{"compound": "rhombohedral calcium uranate", "method": "HSE06", "formation energy [eV atom⁻¹]": -3.38, "measured": "formation enthalpy -2002.3 kJ/mol (298.15 K, solution calorimetry)"}
{"compound": "trigonal Y₃Bi₂Se", "space_group": "P3̄m1", "method": "r²SCAN+rVV10", "formation energy [eV atom⁻¹]": -1.42}
{"compound": "TiNb3C4", "space_group": "Cmmm", "method": "PBEsol", "formation energy [eV atom⁻¹]": -0.71}
{"compound": "tetragonal NiAl₂", "space_group": "I4/mmm", "method": "r²SCAN", "formation energy [eV atom⁻¹]": -0.48}
{"compound": "Na3Nb4O12", "space_group": "P1", "method": "r²SCAN", "formation energy [eV atom⁻¹]": -2.62}
{"compound": "orthorhombic Ti₃O₃N₂", "space_group": "Cmcm", "method": "r²SCAN+rVV10", "formation energy [eV atom⁻¹]": -2.67}
{"compound": "Ti4AlCO2", "space_group": "P63/mmc", "method": "r²SCAN", "formation energy [eV atom⁻¹]": -1.76}
{"compound": "lanthanum zirconate pyrochlore", "method": "r²SCANh", "formation energy [eV atom⁻¹]": -3.84, "measured": "formation enthalpy -4102 kJ/mol (powder, 298 K, high-temperature oxide melt drop solution calorimetry)"}
{"compound": "BiScTe3", "space_group": "R3m", "method": "HSE06", "formation energy [eV atom⁻¹]": -0.83}
{"compound": "orthorhombic SrAg₂Ga", "space_group": "Pnma", "method": "r²SCAN", "formation energy [eV atom⁻¹]": -0.30}
{"compound": "triclinic BaSbSe₂F", "space_group": "P1̄", "method": "r²SCAN+rVV10", "formation energy [eV atom⁻¹]": -1.94}
{"compound": "trigonal NiTiTeO₆", "space_group": "P3̄1c", "method": "r²SCAN+U", "formation energy [eV atom⁻¹]": -1.86}